Computed values

HfVO3 in Pnma by r²SCAN+U → net magnetization 0.00 μB per atom
BaCaSi in Pnma by r2SCAN → volume 33.1 Å³/atom
SrTiNb2N5 in Amm2 by r2SCAN → formation energy per atom -1.29 eV/atom
Pd8Pb in I4/mmm, (110)-oriented surface by r2SCAN → γ_surf 1.44 J/m^2
Hf6O12(O2) in P-1 by r²SCAN+rVV10 → volume 12.0 Å³/atom
Li2Cr2[BO2(OH)]3(BO3) in P1 by r²SCAN+U (remark: the magnetic order is undecided) → maximum local moment m_max 2.39 μB, magnetic polarization J 0.30 T, energy change from FM to the most stable non-FM ordering 0.0 meV per magnetic atom
CaSi3S2 in R-3m by r2SCAN → calculated lowest direct bandgap 1.22 eV
ZrTiO4 in Pca21 by HSE06 → calculated bandgap energy 4.64 eV; vs observed: ZrTiO4 (alloy, Pbcn): band gap 3.65 eV (diffuse reflectance at room temperature)
Fe4CuAl8 in I4/mmm, no spin by r2SCAN → density 5.20 g/cm3, cohesion energy 4.19 eV/atom, Fermi-level density of states 0.122 per eV per atom
In2Ge3Sb2 in Pm by r²SCAN+rVV10 → volume 29.5 Å³/atom
BiSb2Se5 in Pbam, no spin by r²SCAN+rVV10 → volume 28.8 Å³/atom
Rb5Li5CdMn4Se10 in Cm by r²SCAN+rVV10 → shear modulus of elasticity 16 GPa, Young's modulus 41 GPa
La2MnCd2P4 in P63/mmc by HSE06 → calculated bandgap energy 0.70 eV
CrMnFeC in Pna21, (201)-oriented surface by r2SCAN → γ_surf 2.38 J/m^2
Fe2SBr2 in C2 by r²SCAN+rVV10 → net magnetization 0.00 μB per atom
FeMoCl6 in P-31m, (21-30)-oriented surface by r²SCAN+U+rVV10 → γ_surf 0.12 J/m^2